FeOCl (Pmmn): theory against experiment

Density. Calculations give 3.68 g/cm³ with r2SCAN+rVV10, 3.21 g/cm³ with PBE, 3.46 g/cm³ with r2SCAN+U, 3.62 g/cm³ with r2SCAN+U+rVV10, 3.52 g/cm³ with r2SCAN and 3.782 g/cm³ with rev-vdW-DF2. Measurements give 3.606 g/cm³ (single crystal, X-ray density).

Band gap. Calculations give 4.04 eV with PBE0, 5.89 eV with CAM-B3LYP, on the r2SCAN+U+rVV10 structure, 0.00 eV with LDA, 1.69 eV with LAK, 1.31 eV with r2SCAN, 4.32 eV with r2SCAN0, on the r2SCAN+U+rVV10 structure, 0.31 eV with PBE, 0.22 eV with optB86b-vdW, 0.13 eV with PBEsol, 1.29 eV with PBEsol-1/2, on the r2SCAN+U+rVV10 structure, 0.97 eV with LDA+U, 2.51 eV with G0W0 from r2SCAN, on the r2SCAN+U+rVV10 structure, 3.43 eV with G0W0 from r2SCAN+U with spin-orbit coupling, on the r2SCAN+U+rVV10 structure and 0.21 eV with vdW-DF2. Measurements give 1.9 eV.

Bulk modulus. Calculations give 35.7 GPa with BEEF-vdW, 24.3 GPa with BEEF-vdW, under hydrostatic pressure, 13.9 GPa with r2SCAN0, Reuss's bound, as under hydrostatic pressure, 34.5 GPa with rVV10, Reuss's bound, as under hydrostatic pressure, 39.1 GPa with rev-vdW-DF2, 30.6 GPa with r2SCAN+U+rVV10, Reuss's bound, as under hydrostatic pressure, 17.1 GPa with vdW-DF-cx, under hydrostatic pressure, 32.1 GPa with r2SCANh, 24.2 GPa with PBEsol, 22 GPa with PBE0, 60.7 GPa with LDA, 37.7 GPa with LDA, Reuss's bound, as under hydrostatic pressure, 31.9 GPa with r2SCAN and 7.34 GPa with PBEsol, Reuss's bound, as under hydrostatic pressure. Experiment gives 45 GPa (FeOCl type, 6 K, XRD equation of state).